First-principles data

| crystal | symmetry | system | functional | remark | result | measured |
|---|---|---|---|---|---|---|
| Cd5SSeTe3 | R3m, no. 160 | (0001) biaxial strain, ε = +3% | PBEsol | doubtful: the gap is so narrow that the bands may be inverted | mean electron mass 0.05 m_e | - |
| D03 AlFe3 | - | - | PBEsol | - | lattice constant a 5.662 Å; density 7.118 g/cm³; mean distance to the nearest neighbour 2.452 Å; shortest distance from Fe to its first shell of neighbours 2.452 Å; longest distance from Fe to its first shell of neighbours 2.452 Å | a = 5.78 Å (DO3, quoted for 25-35 at.% Al), density 6.72 g/cm³ (DO3, listed for Cr-containing AlFe3 (about 5% Cr, minor Mo, Nb, Zr, B)) |
| copper sulfide CuS | P6_3/mmc, no. 194 | - | HSE06 | doubtful: it includes the strain energy of another functional's geometry | energy of formation 0.03 eV/atom | CuS (hexagonal, P63/mmc): formation enthalpy -53 kJ/mol |
| C5H7N11O6 | P-1, no. 2 | P = 2 GPa | HSE06+D3(BJ) | - | volume 9.1 Å³/atom | C5H7N11O6 (P-1) at ambient pressure: volume 9.97 Å³/atom (150 K, diffraction) |
| ZrPtSe3Te | Pm, no. 6 | - | r²SCAN+rVV10 | - | volume 24.4 Å³/atom | - |
| Ir-Co compound IrCo5 | P-62m, no. 189 | [1-100], [0001] shear strain component = +3.6% | r²SCAN-L | - | density of states within about 0.2 eV of the Fermi level 0.948 states/eV per atom; spin polarisation near the Fermi level -38.15 %; largest spin moment on one atom 1.746 μB | - |
| copper iron selenide CuFe5Se8 | F-43m, no. 216 | - | M06-SX | doubtful: the run may have ended in a false, metastable or unconverged electronic or spin state | largest spin moment on one atom 3.296 μB | - |
| gold tin phosphide AuSnP | C2, no. 5 | - | SevenNet-0 (machine-learned potential) | doubtful: it relaxed to a cell whose proportions differ from the given one's by over 8% | volume 25.5 Å³/atom | - |
| H8As2ClF | F-43m, no. 216 | - | HSE06 | - | density 2.463 g/cm³; mean distance to the nearest neighbour 1.605 Å; lattice constant a 8.304 Å; mean distance from the As site to its 4 nearest neighbours 1.509 Å | - |
| strontium yttrium sulfide SrY2S3 | P-3m1, no. 164 | P3m1 ordering, 33% unlike pairs | MACE-MPA-0 (machine-learned potential) | - | volume 23.1 Å³/atom | - |
| ordered Si0.375Ge0.625 | R3m, no. 160 | (0001) biaxial strain, ε = +3% | r²SCAN | - | theoretical band gap 0.23 eV | - |
| indium gallium aluminum selenide InGaAl4Se6 | Cm, no. 8 | - | SCAN+rVV10 | doubtful | mean electron mass 0.34 m_e | - |